δ-MoN (P63mc), -2% uniaxial strain along [0001]; r²SCAN+D3(BJ)-ATM; average volume per atom: 9.9 Å³/atom; vs observed: unstrained MoN (P63mc): volume 10.01 Å³/atom (diffraction)
MnO₁₈Pb₂V₆ (R3); PBE+U; average volume per atom: 13.3 Å³/atom
AlAsGaSb (R3m); LDA; average volume per atom: 25.0 Å³/atom
Ga₂InP₃ (Imm2); MACE-MPA-0 (machine-learned potential); average volume per atom: 22.8 Å³/atom
GeNi₆Pt₂Si₇ (Pm), 15 GPa; PET-OMAD-S (machine-learned potential); average volume per atom: 11.9 Å³/atom
GaAl3O6 (R-3), +1% uniaxial strain along [11-20]; PET-OMAD-S (machine-learned potential); average volume per atom: 8.9 Å³/atom
mercury gallium sulfide (I4̄), 2 GPa; PBEsol; average volume per atom: 21.5 Å³/atom; vs observed: HgGa2S4 (I-4) at ambient pressure: volume 22.21 Å³/atom (diffraction)
Ge₆Ni₂₀Pr₃ (Fm3̄m); PBE; average volume per atom: 14.0 Å³/atom
CrN₂W (P3̄m1); SevenNet-0 (machine-learned potential); average volume per atom: 9.4 Å³/atom
ordered InP₀.₂₅As₀.₇₅ (Cmm2), (100) in-plane biaxial strain of +1.2%; GFN1-xTB (tight binding); average volume per atom: 28.0 Å³/atom
gadolinium disilicate (C2/m); PBE+U; average volume per atom: 13.8 Å³/atom; vs observed: Gd2Si2O7 (P-1): volume 12.29 Å³/atom (diffraction)
CdN₂ (Pna2₁); PBEsol; average volume per atom: 11.9 Å³/atom
wurtzite cadmium(II) sulfide (P6₃mc), uniaxial [0001] strain of -2.4%; PBE+D3; average volume per atom: 25.0 Å³/atom; vs observed: unstrained CdS (P63mc): volume 25.12 Å³/atom (diffraction)
Heusler Co₂FeGe (Fm3̄m); RPBE; average volume per atom: 12.2 Å³/atom
HfN₃NbTi (Cmcm); MACE-MPA-0 (machine-learned potential); average volume per atom: 10.8 Å³/atom
NbH (I4/mmm), +1.5% biaxial strain in the (001) plane; r2SCAN; average volume per atom: 10.2 Å³/atom
ordered Zn₀.₅Cd₀.₅Se (P3m1), (0001) in-plane biaxial strain of +2.4%; Stillinger-Weber (force field); average volume per atom: 25.8 Å³/atom
sodium bismuth disulfide (P4/mmm); PBE; average volume per atom: 23.3 Å³/atom
β-tin-type indium(III) antimonide (I4̄m2), (001) in-plane biaxial strain of +0.5%; PET-OMAD-S (machine-learned potential); average volume per atom: 26.9 Å³/atom; vs observed: unstrained InSb (F-43m): volume 33.98 Å³/atom (diffraction)
titanium orthosilicate (Cmmm), (010) in-plane biaxial strain of -1.5%; rigid-ion Morse (force field); average volume per atom: 9.2 Å³/atom
B2 YZn (Pm3̄m); PET-OMAD-S (machine-learned potential); average volume per atom: 21.8 Å³/atom; vs observed: volume 22.90 Å³/atom (diffraction)
FeCo2Ni3 (P2/m), +1% biaxial strain in the (001) plane; LDA; average volume per atom: 10.3 Å³/atom
Cu₂S₄TiW (P3m1), 1 GPa; MACE-MPA-0 (machine-learned potential); average volume per atom: 15.6 Å³/atom
O₄SiTe (Cmmm); SevenNet-0 (machine-learned potential); average volume per atom: 11.1 Å³/atom
Co₃Sn₂ (R3̄m), (0001) in-plane biaxial strain of +3%; SevenNet-0 (machine-learned potential); average volume per atom: 15.9 Å³/atom
ordered Sc₀.₇₅Ga₀.₂₅N (R3̄m); PBEsol; average volume per atom: 10.7 Å³/atom
O₆ScSr₂Ta (Pmm2), uniaxial [100] strain of +0.5%; PET-OMat-S (machine-learned potential); average volume per atom: 13.7 Å³/atom
Ni₃RuSi₈ (R3̄m); GFN1-xTB (tight binding); average volume per atom: 15.2 Å³/atom
Ca3MnSi2O8 (C2/c); PBE+U; average volume per atom: 12.7 Å³/atom
silver aluminium telluride (P3̄m1), (0001) in-plane biaxial strain of +3%; PBE; average volume per atom: 26.1 Å³/atom; vs observed: unstrained AgAlTe2 (I-42d): volume 29.31 Å³/atom (diffraction)
hcp elemental iron; PBEsol; average volume per atom: 9.8 Å³/atom; vs observed: Fe (Im-3m): volume 11.64 Å³/atom (10 K, diffraction)
Ca2InMnO5 (Ima2); PBE+U; average volume per atom: 13.5 Å³/atom